With vdW-DF-cx, we obtain for MoW (Cmme) (at 12 GPa) a density of states within about 0.2 eV of the Fermi level of 0.549 states/eV per atom and a mean Fermi velocity of 7.598 10⁵ m/s.
Calculations on Al$_4$P$_3$As (Amm2) with PBEsol yield an electron effective mass of 0.30 m_e.
With PBE+D3(BJ), we obtain for indium monoselenide (P6$_3$/mmc) (started as wurtzite) an elastic constant C44 of 17.37 GPa and an energy relative to the P63/mmc structure of 161.7 meV/atom.
Calculations on copper scandium oxide (R3m) with HSE06 yield a theoretical smallest direct gap of 1.248 eV. When CuScO2 (3-layer polytype, R-3m) is measured, the optical gap is 3.88 eV (powder, UV-vis absorption spectra).
With PBE, we obtain for K$_2$ClBr (P4/mmm) a lattice constant a of 4.632 Å, a lattice constant c of 6.550 Å, a density of 2.287 g/cm³, a mean distance to the nearest neighbour of 3.275 Å, a shortest distance from Br to its first shell of neighbours of 3.275 Å and a longest distance from Br to its first shell of neighbours of 3.275 Å.
With r2SCAN+D3(BJ)-ATM, we obtain for InAl$_5$N$_6$ (P31m) (+3% biaxial strain in the (0001) plane) a volume of 11.5 Å³/atom.
Calculations on CrMoC$_2$ (P-3m1) with PBEsol yield a density of states within about 0.2 eV of the Fermi level of 0.449 states/eV per atom, a mean Fermi velocity of 3.030 10⁵ m/s, a Drude plasma energy (mean over directions) of 4.198 eV, a Drude plasma energy (in the basal plane) of 4.164 eV, a Drude plasma energy (along c) of 4.264 eV and a resistivity times mean free path, ρλ (mean over directions) of 10.58 10⁻¹⁶ Ω m².
Calculations on In$_2$KCl$_3$ (Immm) with r2SCAN yield a lowest optical phonon at the zone centre (negative if imaginary) of -80.06 cm⁻¹, a mean electronic relative permittivity of 3.980 and a long-wavelength refractive index (mean over directions) of 1.995.